Simulation summary

SevenNet-0 (machine-learned potential) run on rhombohedral Ca2Pt3O8 (space group #166) finished: elastic stiffness c44 = 29.58 GPa, VRH Poisson's ratio = 0.361, longitudinal sound speed in the polycrystalline material = 4.826 km/s, S-wave velocity of the polycrystalline material = 2.249 km/s, Debye characteristic temperature from elastic data = 315.2 K
DFT (PBEsol) run on trigonal GaAlInN3 (space group #156), neutral nitrogen self-interstitial, 24 atoms/cell finished: calculated largest energy gap near the Fermi level = 0.327 eV, calculated electronic gap between occupied and empty levels = 0.000 eV
DFT (PBEsol) run on body-centered cubic molybdenum (111), 5.4-Å-thick slab finished: D(E) averaged from about 0.2 eV below to about 0.2 eV above EF = 1.273 states/eV per atom
WC run on monoclinic cadmium metastannate (CdSnO3) (space group #12) finished: calculated largest energy gap near the Fermi level = 0.575 eV, calculated electronic gap between occupied and empty levels = 0.575 eV; vs measured: CdSnO3 (perovskite): band gap 3.0 eV
PET-OMat-S (machine-learned potential) run on GeSi5N8 (space group I-4), neutral N vacancy (next to 1 Ge and 2 Si), 28-atom cell, from the pure elements finished: energy of formation = 3.60 eV
SevenNet-0 (machine-learned potential) run on orthorhombic TaNbO5 (space group #26) finished: volume per atom = 18.7 Å³/atom
PET-OMat-S (machine-learned potential) run on orthorhombic Ta2NbWMo2 (space group #35) (remark: without LO-TO splitting) finished: highest-frequency Γ mode without LO–TO splitting = 218 1/cm
DFT-LDA run on Ga2AsI (space group Cm), sheet, 2 layers (remark: doubtful) finished: workfunction = 4.59 eV
r2SCAN meta-GGA run on orthorhombic Na4SeSO8 (space group #22), neutral sodium self-interstitial, 28 atoms/cell finished: largest displacement of a host atom = 0.424 angstrom
PW91 run on InAlN2 (space group P3m1), Sn substituting for Al, under +1.6% of biaxial strain in the (0001) plane (on the ordered crystal's own axes), 1 in 9 (remark: doubtful: it includes the strain energy of another functional's geometry) finished: substitutional energy = 3.72 eV
optB88-vdW run on triclinic Re3Se4Cl (space group #2), two-dimensional crystal, number of layers: 2 (remark: doubtful: it includes the strain energy of another functional's geometry) finished: energy of cleavage = 0.43 J m⁻²
SCAN run on PtS2 (space group P-3m1), sheet, 4 layers finished: hole eff. mass (directional harmonic avg.) = 3.061 m_e
PET-OMat-S (machine-learned potential) run on V2CP MAX phase (11-20) (space group #194), 7.6-Å-thick slab finished: surface energy σ = 2.34 J m⁻²
DFT-LDA run on W, (110) film, about 9 Å thick, with Mo for the outermost W finished: D(E) averaged from about 0.2 eV below to about 0.2 eV above EF = 0.906 states/eV per atom
DFT (PBE) run on monoclinic lanthanum lutetium oxide (LaLuO3) (space group #11), (001) surface plane, 13.3-Å-thick slab finished: ionization potential = 4.05 eV
DFT (PBEsol) run on 4H-elemental silver (space group #194) finished: D(E) averaged from about 0.2 eV below to about 0.2 eV above EF = 0.270 states/eV per atom, average Fermi velocity = 13.61 10⁵ m/s
r2SCAN meta-GGA run on rhombohedral TiNiSi4 (11-20) (space group #166), 3.6-Å-thick slab finished: surface energy σ = 1.55 J m⁻²
r2SCAN meta-GGA run on orthorhombic CoPdNiSi6 (100) (space group #44), 7.7-Å-thick slab finished: workfunction = 4.94 eV
r2SCAN+rVV10 run on orthorhombic MoReS2Te2 (110) (space group #44), 5.0-Å-thick slab finished: calculated energy gap = 0.00 eV
optB88-vdW run on orthorhombic lead(II) selenide (PbSe) (space group #63) finished: volume per atom = 30.2 Å³/atom; vs measured: PbSe (Fm-3m): volume 28.67 Å³/atom (298 K, diffraction)
PBE+D3(BJ) run on rhombohedral Li4Ag2PbBi (11-20) (space group #160), 11.8-Å-thick slab (remark: doubtful) finished: D(E) averaged from about 0.2 eV below to about 0.2 eV above EF = 0.259 states/eV per atom
DFT (PBEsol) run on rhombohedral Y3ScO6 (space group #146), bismuth replacing yttrium (site 2 of 3), site fraction 1/9 finished: a-axis length = 5.663 angstrom, c-axis length = 14.76 angstrom, mean dopant–neighbour distance over the 6 closest atoms = 2.372 angstrom, lattice volume change on a per-atom basis = 1.415 %
r2SCAN+rVV10 run on rhombohedral Ni3Cu3Al2 (11-20) (space group #166), 8.1-Å-thick slab finished: D(E) averaged from about 0.2 eV below to about 0.2 eV above EF = 0.570 states/eV per atom
AM05 run on monoclinic NiCuAl (010) (space group #8), 4.1-Å-thick slab (remark: doubtful: it includes the strain energy of another functional's geometry) finished: surface energy σ = 2.32 J m⁻²